NiCu4 (R-3m)
functional: AM05
density of states within about 0.2 eV of the Fermi energy: 0.474 states/eV per atom

TaNbS4 (P-6m2), +2.4% biaxial strain in the (0001) plane, other dimensions held
functional: DFT (LDA)
density of states within about 0.2 eV of the Fermi energy: 0.932 states/eV per atom

hexagonal WC (P63mc), (0001)-plane biaxial strain: +3.6%, cell clamped out of plane
functional: DFT (LDA)
density of states within about 0.2 eV of the Fermi energy: 0.479 states/eV per atom
strain energy: 65.51 meV atom⁻¹
half-trace of the in-plane stress tensor (compression negative): 23.92 GPa

monoclinic SnWTe4 (P2/m)
functional: r2SCAN+rVV10
density of states within about 0.2 eV of the Fermi energy: 0.463 states/eV per atom

rhombohedral Ag2Nb2O3Se3 (R3)
functional: LAK
density of states within about 0.2 eV of the Fermi energy: 0.462 states/eV per atom

hexagonal InTaSe4 (P-6m2), pressurized to 0.5 GPa
functional: PBE+D3(BJ)
density of states within about 0.2 eV of the Fermi energy: 0.796 states/eV per atom

tetragonal YNi2B2C (I4/mmm)
functional: DFT-PBE
density of states within about 0.2 eV of the Fermi energy: 0.460 states/eV per atom

monoclinic CoNiAu2Sn4 (C2/m), under biaxial strain of -1.5% in the (001) plane
functional: WC
density of states within about 0.2 eV of the Fermi energy: 0.520 states/eV per atom
strain energy: 4.173 meV atom⁻¹
half-trace of the in-plane stress tensor (compression negative): -2.243 GPa

rhombohedral AlRhCo2 (R-3m), in the IrRhCo2 lattice
functional: DFT-PBEsol
density of states within about 0.2 eV of the Fermi energy: 1.265 states/eV per atom
Fermi velocity averaged over the Fermi surface: 2.321 10⁵ m/s
spin polarisation of the electronic states near the Fermi level: -28.22 %
maximum spin magnetic moment on a single atom: 1.273 μ_B

rhombohedral ordered Sn0.375Si0.125Ge0.5 (R3), (0001)-plane biaxial strain: +2%, cell clamped out of plane
functional: revTPSS
density of states within about 0.2 eV of the Fermi energy: 0.338 states/eV per atom

hexagonal CrNiAs (P-62m), applied [11-20]–[1-100] shear of +6.75%
functional: DFT-PBEsol
density of states within about 0.2 eV of the Fermi energy: 0.536 states/eV per atom
spin polarisation of the electronic states near the Fermi level: 40.82 %
maximum spin magnetic moment on a single atom: 2.797 μ_B
strain energy: 10.93 meV atom⁻¹
stress in shear: 4.234 GPa
experiment: unstrained CrNiAs (P-62m): ordered moment 1.25 μB (powder, for Cr, neutron diffraction)

full-Heusler LiIrGa2, under biaxial strain of +1.5% in the (001) plane
functional: DFT (r2SCAN)
density of states within about 0.2 eV of the Fermi energy: 0.358 states/eV per atom
Fermi velocity averaged over the Fermi surface: 8.618 10⁵ m/s
strain energy: 0.773 meV atom⁻¹
half-trace of the in-plane stress tensor (compression negative): 0.884 GPa

B2 RuAl (Pm-3m), -2% biaxial strain in the (001) plane
functional: DFT (LDA)
density of states within about 0.2 eV of the Fermi energy: 0.762 states/eV per atom
Fermi velocity averaged over the Fermi surface: 5.697 10⁵ m/s

orthorhombic KScPb2O6 (Amm2), pressurized to 8 GPa
functional: DFT-PBEsol
density of states within about 0.2 eV of the Fermi energy: 0.025 states/eV per atom

YH, sheet
functional: DFT (LDA)
density of states within about 0.2 eV of the Fermi energy: 0.815 states/eV per atom

WReS3Se, sheet, -1.5% uniaxial strain in its plane, at right angles to a shortest lattice vector
functional: DFT-PBE
density of states within about 0.2 eV of the Fermi energy: 0.552 states/eV per atom
strain energy: 1.917 meV atom⁻¹
2D uniaxial stress σ (positive in tension): -1.337 N/m

PbGeCS (P3m1)
functional: PBE+D3
remark: doubtful
density of states within about 0.2 eV of the Fermi energy: 0.057 states/eV per atom

rhombohedral Cr2Se3 (R-3), uniaxially strained by +2.25% along [0001], zero transverse strain
functional: DFT (LDA)
density of states within about 0.2 eV of the Fermi energy: 0.190 states/eV per atom
maximum spin magnetic moment on a single atom: 2.984 μ_B
experiment: unstrained Cr2Se3 (R-3): ordered moment 2.6 μB (for Cr, 6.5 K, quoted from the magnetic structure study of Adachi et al.)

rhombohedral LiHN2O6 (R32)
functional: PBE+D3
remark: doubtful
density of states within about 0.2 eV of the Fermi energy: 0.518 states/eV per atom

orthorhombic ordered Ta0.5Nb0.5MoP2 (Amm2), (001)-plane biaxial strain: +3%, cell clamped out of plane
functional: DFT (r2SCAN)
density of states within about 0.2 eV of the Fermi energy: 0.504 states/eV per atom
strain energy: 43.28 meV atom⁻¹
half-trace of the in-plane stress tensor (compression negative): 14.28 GPa

ordered GeSTe0.5Se0.5, 2D sheet, both in-plane lattice constants changed by -0.8%
functional: DFT-PBE
density of states within about 0.2 eV of the Fermi energy: 0.326 states/eV per atom
strain energy: 1.467 meV atom⁻¹
average in-plane stress (tensile positive): -0.777 N/m

rhombohedral InBBi2 (R3m), in the InBSb2 lattice
functional: DFT (LDA)
density of states within about 0.2 eV of the Fermi energy: 0.238 states/eV per atom
Fermi velocity averaged over the Fermi surface: 5.196 10⁵ m/s

antiperovskite Cr3GaN
functional: DFT-PBE
density of states within about 0.2 eV of the Fermi energy: 1.059 states/eV per atom

orthorhombic NbVO4 (Cmmm), +2.25% uniaxial deformation along [001]
functional: DFT-PBEsol
density of states within about 0.2 eV of the Fermi energy: 0.651 states/eV per atom
spin polarisation of the electronic states near the Fermi level: 86.18 %
maximum spin magnetic moment on a single atom: 1.561 μ_B
strain energy: 4.400 meV atom⁻¹
uniaxial tensile stress (negative in compression): 5.152 GPa